Simulation summary

Crystal	Symmetry	Case	Functional	Remark	Result	observed
TaMoS$_{4}$	Pmmn	-	optB88-vdW	-	density of electronic states g(E) within roughly 0.4 eV on either side of the Fermi level 0.421 states/eV per atom	-
TaWSe$_{2}$Te$_{2}$	P$\bar{6}$m2	vanadium-for-W substitution, 1-in-4 replacement	rev-vdW-DF2	doubtful	density of electronic states g(E) within roughly 0.4 eV on either side of the Fermi level 0.523 states/eV per atom	-
BaMnGe	P4/nmm	-	DFT-LDA	-	density of electronic states g(E) within roughly 0.4 eV on either side of the Fermi level 0.907 states/eV per atom; degree of spin polarisation around E$_{F}$ -25.62 %; largest on-site spin moment 2.101 μB	ordered moment = 3.7 μB (for Mn, by neutron diffraction)
CoNiSi$_{4}$	P4/mmm	Cu-for-Ni substitution, 1-in-4 replacement	GGA-PBEsol	-	density of electronic states g(E) within roughly 0.4 eV on either side of the Fermi level 0.193 states/eV per atom	-